1. Pt₆STe₅ in Cm, monoclinic: DFT (PBEsol) volume 21.7 Å³/atom
2. As2Sb2S3Te3 in P-1: PBE+D3(BJ) volume 25.6 Å³/atom
3. ordered Mg₀.₇₅Hg₀.₂₅F₂ in P2/m, monoclinic: r2SCAN meta-GGA volume 12.1 Å³/atom
4. Au₃Sc in P6₃/mmc, hexagonal: DFT-LDA volume 17.1 Å³/atom
5. chalcopyrite ZnGeAs₂: r2SCAN meta-GGA volume 22.5 Å³/atom; vs experiment: volume 22.40 Å³/atom (diffraction)
6. Ga₉In₂AlN₁₂ in Cm, monoclinic: SevenNet-0 (machine-learned potential) volume 12.3 Å³/atom
7. NaCl-type CsF: PET-MAD-S 1.6 (machine-learned potential) volume 27.2 Å³/atom; vs experiment: volume 27.11 Å³/atom (diffraction)
8. K2LiLaCl6 in Fm-3m: PET-OMat-S (machine-learned potential) volume 30.2 Å³/atom